{"compound": "ordered Zr0.25Ti0.75O2", "space_group": "Pm", "method": "rSCAN", "theoretical band gap [eV]": 3.4}
{"compound": "SnSe2", "space_group": "I-42d", "method": "PBEsol", "theoretical band gap [eV]": 1.2, "measured": "SnSe2 (P-3m1): band gap = 1.31 eV (indirect absorption edge at 5-300 K)"}
{"compound": "zincblende ZnO", "system": "under uniaxial strain of -1.5% in the [111] direction", "method": "HSE06@PBE", "theoretical band gap [eV]": 2.4, "measured": "unstrained ZnO (zinc blende, F-43m): band gap = 3.27 eV"}
{"compound": "W3TeO12", "space_group": "Cm", "system": "under 5 GPa", "method": "r²SCAN", "theoretical band gap [eV]": 1.8}
{"compound": "tetragonal K2SnBr6", "system": "+2.4% (001) biaxial strain, out-of-plane dimension fixed", "method": "PBE0@PBE", "theoretical band gap [eV]": 3.4}
{"compound": "W3ReSe8", "space_group": "P-6m2", "system": "under uniaxial strain of +1.6% in the [11-20] direction", "method": "HSE06", "theoretical band gap [eV]": 0.0}
{"compound": "Sr2HfSnO6", "space_group": "P4/mmm", "method": "HSE06", "theoretical band gap [eV]": 4.7}
{"compound": "SnCd3Zn2O6", "space_group": "P3m1", "method": "PBEsol", "theoretical band gap [eV]": 0.0}
{"compound": "KO3Cl", "space_group": "Pnma", "method": "HSE06@PBE", "remark": "doubtful: the step to a band edge, which was taken from another method's bands, may not hold here", "theoretical band gap [eV]": 7.4, "measured": "KO3Cl (P21/m): band gap = 8.0 eV (reflection and photoemission yield spectra)"}
{"compound": "Nb3WS4Se4", "system": "2D form, uniaxial strain ε_yy = +3%, y in-plane and ⊥ shortest lattice vector", "method": "WC", "theoretical band gap [eV]": 0.0}
{"compound": "2H-CuInO2", "space_group": "P63/mmc", "method": "GW (G0W0 from PBE)", "theoretical band gap [eV]": 1.3}
{"compound": "WRu3", "space_group": "Pmmm", "method": "SCAN", "theoretical band gap [eV]": 0.0}